Simulation summary

1. tetragonal Mn2ScSi2 (I4/mmm), same cell size and shape as DyMn2Si2: r2SCAN meta-GGA magnetic moment 0.96 μB/atom
2. hexagonal CRuTa (P-62m): DFT (PBEsol) volume 11.5 Å³/atom
3. tetragonal Ca2F2FeO2 (I4/mmm): PET-OMat-S (machine-learned potential) elastic constant C44 27.88 GPa, Poisson's ratio (Hill average) 0.273, longitudinal speed of sound in a polycrystal 6.420 km/s, transverse speed of sound in a polycrystal 3.589 km/s, elastic Debye temperature 501.0 K
4. tetragonal PSiTa (P4/nmm): r2SCAN meta-GGA density of states within about 0.2 eV of the Fermi level 0.217 states/eV per atom
5. ZrZnGa2 (P4/mmm): vdW-DF2 formation energy -0.32 eV/atom
6. beta-LiAl (Fd-3m): SOGGA volume 15.7 Å³/atom
7. Ca2SSe (R3m): LC-ωPBE computed smallest direct gap 8.885 eV
8. orthorhombic Ca2Rh3 (Immm): BEEF-vdW (remark: doubtful: it includes the strain energy of another functional's geometry) formation energy -0.33 eV/atom
9. orthorhombic Al2BiLaO6 (Imm2), -3% uniaxial deformation along [100]: HSE06+BSE refractive index at 589 nm with excitons 2.357
10. cubic mercury(II) telluride (F-43m), at 8 GPa: TM volume 30.3 Å³/atom [experiment: HgTe (F-43m) at ambient pressure: volume = 33.85 Å³/atom (diffraction)]
11. BeCuAlSe3 (Cm): DFT (PBEsol) bulk modulus 74 GPa
12. tetragonal Br5GaK4 (I4): PET-OMat-S (machine-learned potential) formation energy -1.63 eV/atom